Calculated properties

Crystal  Space group  System  experiment  Method  Remark  Highest-frequency Γ mode without LO–TO splitting [1/cm]
In$_{2}$SnSi$_{3}$O$_{11}$  No. 1  -  -  SevenNet-l3i5+D3(BJ) (machine-learned potential)  without LO-TO splitting  1082
HfSnSi2CGe3  Cm  -  -  r²SCAN  without LO-TO splitting  706
Ru-Ni-Pd-Al compound Ru$_{4}$NiPdAl$_{4}$  No. 38  -1% [001] uniaxial strain  -  MACE-MPA-0 (machine-learned potential)  without LO-TO splitting  308
scandium aluminum nitride (ScAl$_{2}$N$_{3}$)  No. 44  -  -  PET-OMat-S (machine-learned potential)  without LO-TO splitting  665
Na4BaSb2  R-3m  -  -  PET-MAD-S 1.6 (machine-learned potential)  without LO-TO splitting  202
lanthanum scandium indium nitride (LaScInN$_{3}$)  No. 44  -  -  GGA-PBEsol  without LO-TO splitting  491
SrInClBr$_{2}$  No. 11  (001)-plane biaxial strain: -2.4%  -  r²SCAN  without LO-TO splitting  195
LaPtAsO$_{6}$  No. 149  cell parameters taken from LaPtSbO$_{6}$  -  DFT-LDA  without LO-TO splitting  667
palladium copper germanide (Pd$_{3}$Cu$_{2}$Ge)  No. 65  -3% [010] uniaxial strain  -  r²SCAN  without LO-TO splitting  220
Zr2MoAu  Fm-3m  on the lattice of Ti2MoAu  -  DFT-LDA  without LO-TO splitting  250
Sn$_{3}$Ge$_{2}$Si  No. 119  -  -  r²SCAN  without LO-TO splitting  339
Cd3HgTe4  R3m  +0.75% uniaxial strain along [1-100]  -  PET-OMat-S (machine-learned potential)  without LO-TO splitting  145
Zr-Au-Ag compound ZrAuAg$_{4}$  No. 191  cell parameters taken from ZrAuZn$_{4}$  -  SevenNet-l3i5 (machine-learned potential)  without LO-TO splitting  295
GeSi$_{3}$C$_{4}$  No. 115  +3% [001] uniaxial strain  -  GGA-PBEsol  without LO-TO splitting  881
lead germanide (PbGe$_{3}$)  No. 166  -  -  MACE-MPA-0 (machine-learned potential)  without LO-TO splitting  248
scandium aluminum tungsten oxide (ScAlWO$_{6}$)  No. 163  -  -  MACE-MPA-0+D3(BJ) (machine-learned potential)  without LO-TO splitting  794
ZnInAlSeTe$_{3}$  No. 1  -  -  r²SCAN  without LO-TO splitting  332
RbLiTeCl$_{6}$  No. 149  -  -  r²SCAN+D3(BJ)  without LO-TO splitting  306
mercury zinc selenide (HgZnSe$_{2}$)  No. 160  -  -  GGA-PBEsol  without LO-TO splitting  221
MgZn5O6  P-3m1  +1% uniaxial strain along [0001]  -  r²SCAN  without LO-TO splitting  616
Ti-Nb-Cu-Al compound TiNbCuAl$_{3}$  No. 160  -  -  GGA-PBEsol  without LO-TO splitting  544
stannite-type Cu$_{2}$ZnSnSe$_{4}$  -  -  Cu2ZnSnSe4 (I-4): highest zone-centre phonon 236 cm⁻¹ (powder, Raman)  DFT-LDA  without LO-TO splitting  231
Sn2HfO4  P42/mbc  -  -  CHGNet 0.3.0 (machine-learned potential)  without LO-TO splitting  546
tin lead silicide (Sn$_{2}$PbSi$_{5}$)  No. 111  -1.5% [001] uniaxial strain  -  GFN1-xTB (tight binding)  without LO-TO splitting  420
SrCO$_{3}$  No. 44  -  SrCO3 (Pnma): highest zone-centre phonon 1546 cm⁻¹ (298 K, Raman spectroscopy)  GGA-PBEsol  without LO-TO splitting  1444
Mn4SSeTe2  R3m  -  -  PET-OMat-S (machine-learned potential)  without LO-TO splitting  268
Be$_{3}$ZnS$_{3}$Se  No. 156  -  -  r²SCAN  without LO-TO splitting  629
W$_{2}$TiC$_{2}$Si  No. 8  -  -  GGA-PBEsol  without LO-TO splitting  666
TaPt  P4/nmm  -  -  r²SCAN  without LO-TO splitting  183
CuTl$_{3}$As$_{2}$Se$_{2}$  No. 115  -  -  r²SCAN  without LO-TO splitting  187
KAgF6  R-3m  -  -  GGA-PBEsol  without LO-TO splitting  619
K2NaAuO  P4/mmm  -  -  GGA-PBEsol  without LO-TO splitting  403